DFT results

PBEsol gives 2H-copper scandium oxide (P6₃/mmc, #194) (remark: without LO-TO splitting) a maximum zone-center phonon frequency (no LO-TO splitting) of 740 cm⁻¹.

r²SCAN predicts that blue gold (AuIn₂) ((111)-plane biaxial strain: +1%) (remark: without LO-TO splitting) has a maximum zone-center phonon frequency (no LO-TO splitting) of 119 cm⁻¹.

PET-OMAD-S (machine-learned potential) gives MoAl₅ (P6₃22, #182) (remark: without LO-TO splitting) a maximum zone-center phonon frequency (no LO-TO splitting) of 392 cm⁻¹.

GFN1-xTB (tight binding) predicts that Si2GeSn (Pmm2) (+1.5% biaxial strain in the (001) plane) (remark: without LO-TO splitting) has a maximum zone-center phonon frequency (no LO-TO splitting) of 446 cm⁻¹.

PBE gives BeZnS₂ (P4̄m2, #115) (remark: without LO-TO splitting) a maximum zone-center phonon frequency (no LO-TO splitting) of 550 cm⁻¹.

PBEsol gives CdAs₂ (cadmium diarsenide) (I4₁22, #98) ((001)-plane biaxial strain: -2.4%) (remark: without LO-TO splitting) a maximum zone-center phonon frequency (no LO-TO splitting) of 255 cm⁻¹.

PET-MAD-S 1.6 (machine-learned potential) predicts that hexagonal Na3P (P63/mmc) (-1% biaxial strain in the (0001) plane) (remark: without LO-TO splitting) has a maximum zone-center phonon frequency (no LO-TO splitting) of 253 cm⁻¹.

PBEsol gives delafossite CuAlO2 (R-3m) (+1.5% uniaxial strain along [11-20]) (remark: without LO-TO splitting) a maximum zone-center phonon frequency (no LO-TO splitting) of 750 cm⁻¹. Measurements on unstrained CuAlO2 (delafossite, R-3m) find a highest zone-centre phonon of 767 cm⁻¹ (powder, Raman spectroscopy).

PET-OMAD-S (machine-learned potential) predicts that marcasite-type iron diselenide (remark: without LO-TO splitting) has a maximum zone-center phonon frequency (no LO-TO splitting) of 304 cm⁻¹.

PBEsol gives NaCl (sodium chloride) (under an applied pressure of 2 GPa) (remark: doubtful; without LO-TO splitting) a maximum zone-center phonon frequency (no LO-TO splitting) of 201 cm⁻¹. In experiments on NaCl (Fm-3m), the highest zone-centre phonon is 164 cm⁻¹ (film, far-infrared transmission).

PBEsol gives InGaO₃ II (+0.8% [0001] uniaxial strain) (remark: without LO-TO splitting) a maximum zone-center phonon frequency (no LO-TO splitting) of 638 cm⁻¹.

PBEsol gives TaW₂Cu (F4̄3m, #216) (remark: without LO-TO splitting) a maximum zone-center phonon frequency (no LO-TO splitting) of 188 cm⁻¹.

PET-OMat-S (machine-learned potential) gives TiNbC (P3m1, #156) (remark: without LO-TO splitting) a maximum zone-center phonon frequency (no LO-TO splitting) of 600 cm⁻¹.

PBEsol gives antifluorite magnesium stannide (Fm3̄m, #225) (remark: without LO-TO splitting) a maximum zone-center phonon frequency (no LO-TO splitting) of 217 cm⁻¹. Experiment gives it a highest zone-centre phonon of 221 cm⁻¹ (antifluorite, ceramic, 300 K, Raman spectroscopy).

PBEsol gives B3 zinc oxide (remark: without LO-TO splitting) a maximum zone-center phonon frequency (no LO-TO splitting) of 385 cm⁻¹. Measurements on ZnO (P63mc) find a highest zone-centre phonon of 551.7 cm⁻¹ (single crystal, 10 K, inelastic neutron scattering).

PBEsol gives SrCu₂P₂ (I4/mmm, #139) (remark: without LO-TO splitting) a maximum zone-center phonon frequency (no LO-TO splitting) of 322 cm⁻¹.